tetragonal iron monotelluride by DFT (LDA) → lattice constant a 3.660 Å, lattice constant c 6.062 Å; vs measured: a = 3.826, c = 6.292 Å (powder XRD)
CuSO4·5H2O in P-1, triclinic by DFT (PBE) → magnetic moment 0.0 μB per atom